Calculated properties

At the r²SCAN+rVV10 level, GaAuCd2Te4 (No. 82) shows a cell volume per atom of 32 Å³ per atom.

At the r²SCAN level, ZrCa4N3 (No. 11) shows a cell volume per atom of 20 Å³ per atom.

At the r²SCAN+rVV10 level, AlSb (Pm-3n) shows a cell volume per atom of 36 Å³ per atom. In experiments on AlSb (F-43m), the volume is 28.86 Å³/atom (diffraction).

At the r²SCAN+rVV10 level, magnesium polonide (MgPo) (No. 216) shows a cell volume per atom of 36 Å³ per atom.

At the r²SCAN level, Ni4CoFe3 (No. 139) shows a cell volume per atom of 11 Å³ per atom.

At the r²SCAN+rVV10 level, nitrosyl fluoroborate ((NO)(BF4)) (No. 62) shows a cell volume per atom of 11 Å³ per atom.

At the r²SCANh level, AlBi3O6 (No. 36) shows a cell volume per atom of 15 Å³ per atom.

According to r²SCAN, ThAl2Ba3O8 (No. 7) has a cell volume per atom of 16 Å³ per atom.

According to rev-vdW-DF2, Bi3Ca2Ba (No. 63) has a cell volume per atom of 38 Å³ per atom.

According to r²SCAN, AlSiCN (No. 31) has a cell volume per atom of 10 Å³ per atom.

At the r²SCAN level, CaDy3WMn3B16 (Pm) shows a cell volume per atom of 10 Å³ per atom.

According to r²SCAN, Rh2Al4O9 (No. 165) has a cell volume per atom of 9 Å³ per atom.

At the r²SCAN+rVV10 level, CsTlAg2I4 (P4/mcc) shows a cell volume per atom of 36 Å³ per atom.

At the r²SCAN level, BaBeSiSe4 (Ama2) shows a cell volume per atom of 27 Å³ per atom.

According to r²SCAN, Cd2Si3Se4S4 (P-4) has a cell volume per atom of 25 Å³ per atom.

According to HSE06, Th2Bi2O6Se (No. 58) has a cell volume per atom of 17 Å³ per atom.